DFT results

formula; symmetry; case; theory; remark; result; experiment
Au1 Ni1 Pd1 Ti1(100) slab; I-4m2, tetragonal; 7.7 Å thin film; MS-B86bl; -; WF 4.4 eV; -
CaMoO3; Pnma; Ta substituting for Mo, 1 in 8; r2SCAN+SOC; -; mean density of states in a window of roughly ±0.4 eV centred on EF 0.460 states/eV per atom; -
Ga1 Li1 Se4 Zn2; I-42m, tetragonal; titanium substitutional on gallium, 1 of 4 replaced; DFT (PBEsol); -; "total spin magnetic moment of the cell 1 μ_B; maximum atom-resolved spin moment 0.778 μ_B"; -
ordered TiTe1.5Se1.5; Pm, monoclinic; -; r2SCAN+D3(BJ); -; "calculated density 6.110 g/cm³; nearest-neighbor distance averaged over all atoms 2.617 Å; lattice parameter a 5.526 Å; length of lattice vector b 3.626 Å; length of lattice vector c 9.743 Å; angle between the a and c axes of the conventional cell 95.09 °"; -
Sc4PtCu2Al; R-3m; Ni substituting for Cu, 1 in 8; DFT (PBEsol); -; mean density of states in a window of roughly ±0.4 eV centred on EF 0.671 states/eV per atom; -
ordered Cd0.25Hg0.75Te(11-20) slab; R3m, rhombohedral; 9.2 Å thin film; HSE06 hybrid DFT; doubtful: the cells may differ in a second way, such as a distortion that only some of them made, so their differences needn't come from the stated change; theoretical energy gap 1.5 eV; -
Ag1 K2 S4 V1(010) slab; Fddd, orthorhombic; 6.4 Å thin film; HISS; -; theoretical lowest direct bandgap 2.768 eV; -
ordered W0.4Mo0.6S0.4Se1.6; Cm, monoclinic; two-dimensional structure, 1 monolayer; optB88-vdW; -; conduction band minimum below the vacuum level 4.2 eV; -
Ta7Mo; P2/m; Ti substituting for Ta (site 2 of 4), 1 in 28; HSE06 hybrid DFT; -; mean density of states in a window of roughly ±0.4 eV centred on EF 0.915 states/eV per atom; -
MoNCl3 (molybdenum(VI) nitride trichloride); P-1, triclinic; neutral chlorine vacancy (site 4 of 6), 40 atoms per supercell, pure elements as reference; rVV10; -; formation energy 1.9 eV; -
Co2 Ir1 Ti3; P4/mmm, tetragonal; -; r2SCAN meta-GGA; -; "mean density of states in a window of roughly ±0.4 eV centred on EF 0.719 states/eV per atom; spin polarization near the Fermi level 49.26 %; maximum atom-resolved spin moment 1.407 μ_B"; -
Cu3 Ni2 Pt1(11-20) slab; P-6m2, hexagonal; 5.2 Å thin film; r2SCAN meta-GGA; -; "nearest-neighbor distance averaged over all atoms 2.406 Å; slab thickness between the outermost nuclei 4.158 Å; closest atom–atom distance 2.296 Å"; -
RbLuO2; P63/mmc; -; DFT (PBEsol); -; static dielectric constant ε0 15; -
La4Zn2O; I4/mmm; (001) surface, 14.6 Å film; DFT-LDA; -; WF 2.3 eV; -
S1 Sb1 Se1; Cm, monoclinic; -; rVV10; -; formation energy -0.3 eV per atom; -
Cr2 Ni1 S4; I41/amd, tetragonal; cadmium substitutional on nickel, 1 of 4 replaced; HSE06 hybrid DFT; doubtful; "total spin magnetic moment of the cell 18 μ_B; maximum atom-resolved spin moment 2.959 μ_B"; -
Ca4GeTe5; I4; -; r2SCANh; -; theoretical energy gap 2.6 eV; -
As1 S2 Sb2; C2/m, monoclinic; manganese substitutional on antimony (3-fold site), 1 of 12 replaced; r2SCAN+D3(BJ); -; substitutional energy 0.0 eV; -
Sr2InAu3Sn4; P-4m2; -; HSE06 hybrid DFT; -; theoretical energy gap 0.0 eV; -
Au1 Co1 Ir10; C2/m, monoclinic; -; r2SCAN meta-GGA; doubtful: two programs disagree under PBEsol; "optical extinction coefficient at a wavelength of 589 nm 5.739; optical extinction coefficient at a wavelength of 193 nm 1.916"; -
Rh2NiGe; Fm-3m; (110) surface, 6.2 Å film; DFT (PBEsol); -; "mean density of states in a window of roughly ±0.2 eV centred on EF 1.159 states/eV per atom; spin polarization near the Fermi level -33.27 %; maximum atom-resolved spin moment 0.722 μ_B"; -
MgAg2GeS4; I-4; (100) surface, 8.5 Å film; r2SCAN meta-GGA; -; theoretical lowest direct bandgap 1.752 eV; -
Sc6ReO12; R-3; -; SevenNet-0 (machine-learned potential); -; cell volume per atom 12 A^3/atom; -
Au4 Cu1 Ga1(010) slab; Cmmm, orthorhombic; 10.9 Å thin film; vdW-DF3-opt2; doubtful: it includes the strain energy of another functional's geometry; surface energy σ 1.0 J m-2; -
Ca2Mg3La; P4/mmm; (101) surface, 11.1 Å film; DFT-LDA; doubtful: it includes the strain energy of another functional's geometry; surface energy σ 0.8 J m-2; -
LaPt3Sn; P4mm; neutral Pt vacancy (10-fold site), 30-atom cell, from the pure elements; HSE06 hybrid DFT; doubtful: it includes the strain energy of another functional's geometry; formation energy 1.9 eV; -
YCu2Ga2; P4/nmm; -; DFT-LDA; -; formation energy -0.5 eV per atom; -
Ag1 Pd4; R-3m, rhombohedral; neutral palladium vacancy (next to 3 Ag and 9 Pd), cell size N_atoms = 35; DFT (PBEsol); -; mean density of states in a window of roughly ±0.4 eV centred on EF 1.387 states/eV per atom; -
Bi1 Pd14 Pt1; Amm2, orthorhombic; neutral palladium vacancy (site 6 of 7), cell size N_atoms = 32; MS0; -; mean density of states in a window of roughly ±0.4 eV centred on EF 1.397 states/eV per atom; -
Ga2AlN3; P3m1; -; MS2; -; "theoretical largest Eg near the Fermi energy 2.607 eV; theoretical energy separation between the highest filled and lowest empty states 2.607 eV"; Ga2AlN3 (alloy, P63mc): band gap 4.09 eV (film, photoluminescence peak)
As4 Pa3; I-43d, cubic; -; r2SCAN meta-GGA; -; mean density of states in a window of roughly ±0.4 eV centred on EF 1.681 states/eV per atom; -
Au1 Ca1 La1 Pd1; F-43m, cubic; -; r2SCAN+SOC; -; "mean density of states in a window of roughly ±0.2 eV centred on EF 0.577 states/eV per atom; mean carrier speed at the Fermi energy 5.460 10⁵ m/s"; -